hcp Zn was studied in HSE06+D3, where its cell volume per atom equals 14.2 Å³/atom. In the lab, Zn (P63/mmc) shows a volume of 15.21 Å³/atom (diffraction).

monoclinic WO2 in P21/c was studied in revPBE+D3, where its cell volume per atom equals 11.2 Å³/atom. When WO2 (P21/c) is measured, the volume is 11.09 Å³/atom (diffraction).

Within revPBE, Heusler Ru2HfSn in #225 is found to have a cell volume per atom of 17.0 Å³/atom.

BaFe12O19 in P63/mmc was studied in RPBE, where its cell volume per atom equals 11.3 Å³/atom. Experiment gives BaFe12O19 (P63/mmc) a volume of 10.75 Å³/atom (diffraction).

Within MS2, cubic vacancy-ordered double perovskite Rb2TeI6 is found to have a cell volume per atom of 44.7 Å³/atom.

Within r2SCAN+D4, HfAu in #129 is found to have a cell volume per atom of 19.2 Å³/atom.

antifluorite K2Se was studied in PBE, where its cell volume per atom equals 38.7 Å³/atom. When it is measured, the volume is 37.69 Å³/atom (diffraction).

Within HSEsol, alpha-USi2 is found to have a cell volume per atom of 18.4 Å³/atom. When USi2 (I41/amd) is measured, the volume is 18.14 Å³/atom (diffraction).

Within LDA, BaCuTeF in P4/nmm is found to have a cell volume per atom of 21.2 Å³/atom.

Within B3LYP, ZrPd in Cmcm is found to have a cell volume per atom of 19.6 Å³/atom.

scheelite-type BaMoO4 in I41/a was studied in rev-vdW-DF2, where its cell volume per atom equals 16.7 Å³/atom. As measured, it has a volume of 16.67 Å³/atom (298 K, diffraction).

Within AM05, orthorhombic ZnAs is found to have a cell volume per atom of 19.1 Å³/atom. Experimentally, ZnAs (Pbca) has a volume of 19.49 Å³/atom (300 K, diffraction).

eta-TiNi3 in P63/mmc was studied in B3LYP, where its cell volume per atom equals 11.8 Å³/atom. Experiment gives it a volume of 11.67 Å³/atom (diffraction).

Within MACE-MPA-0 (a learned potential that was trained on PBE), at its own relaxed structure and not DFT's, fluorite CeO2 is found to have a cell volume per atom of 13.6 Å³/atom. In experiments on it, the volume is 13.19 Å³/atom (295 K, diffraction).

Within revPBE+D3, wurtz-stannite AgCd2GaS4 is found to have a cell volume per atom of 22.9 Å³/atom. Measurements on it find a volume of 23.30 Å³/atom (293 K, diffraction).

Ba3NiTa2O9 in #164 was studied in revPBE, where its cell volume per atom equals 14.2 Å³/atom. As measured, Ba3NiTa2O9 (P-3m1) has a volume of 13.53 Å³/atom (diffraction).

tetragonal MgH2 was studied in LAK, where its cell volume per atom equals 10.1 Å³/atom. Experiment gives it a volume of 10.27 Å³/atom (diffraction).

NaAl11O17 in P63/mmc was studied in r2SCAN+D4, where its cell volume per atom equals 10.5 Å³/atom. When it is measured, the volume is 10.53 Å³/atom (diffraction).

LiMnPO4 in Pnma was studied in r2SCAN0, where its cell volume per atom equals 10.6 Å³/atom. In experiments on LiMnPO4 (Pnma), the volume is 10.81 Å³/atom (diffraction).

Within revPBE+D3, Na2O2 in #189 is found to have a cell volume per atom of 12.3 Å³/atom. Measurements on it find a volume of 12.40 Å³/atom (diffraction).

NaGe3P3 in #26 was studied in optB86b-vdW, where its cell volume per atom equals 22.5 Å³/atom. Experimentally, NaGe3P3 (Pmc21) has a volume of 22.51 Å³/atom (93 K, diffraction).

Within MACE-MPA-0 (a learned potential that was trained on PBE), at its own relaxed structure and not DFT's, rock-salt LaS in Fm-3m is found to have a cell volume per atom of 25.4 Å³/atom. When it is measured, the volume is 25.08 Å³/atom (diffraction).

Bi3(TeO6)(BO3) in P63 was studied in PBEsol, where its cell volume per atom equals 13.9 Å³/atom. Measurements on it find a volume of 13.97 Å³/atom (293 K, diffraction).

Within PBE+D3, YFe3 in R-3m is found to have a cell volume per atom of 14.6 Å³/atom.